1. BeGa23Nb5PO48 (P1): r²SCAN volume 11 Å³/atom
2. Li4Pt7As6 (Im-3m): r²SCAN volume 16 Å³/atom
3. FeGe16Si6O44(PO4) (P1): r²SCAN volume 13 Å³/atom
4. BaHf6N9 (P-1): r²SCAN volume 15 Å³/atom
5. Ti2Re3Al (P63/mmc): r²SCAN volume 16 Å³/atom
6. LiMg4AlV4O10 (C2/m): r2SCAN+U volume 9 Å³/atom
7. Zn30GeTe24S5 (C2): HSEsol volume 26 Å³/atom
8. Ga23TaB8N32 (P1): HSE06 volume 10 Å³/atom
9. K2Ru3CuP4 (P-4m2): r²SCAN volume 20 Å³/atom
10. ReCoB4 (Pmma): PBEsol volume 8 Å³/atom
11. Ta9As2S6 (P-62m): r²SCAN volume 18 Å³/atom
12. SiC (P-3m1): r²SCAN volume 10 Å³/atom [measured: SiC (R3m): volume 10.36 Å³/atom (diffraction)]
13. Ga2CrTe3 (R3m): r2SCAN+D4 volume 27 Å³/atom
14. AcAu2 (P6/mmm): r2SCAN+rVV10 volume 26 Å³/atom
15. SrCdO2 (R-3m): r²SCAN volume 15 Å³/atom
16. K2V2Mo2SiO12 (P212121): r2SCAN+rVV10 volume 14 Å³/atom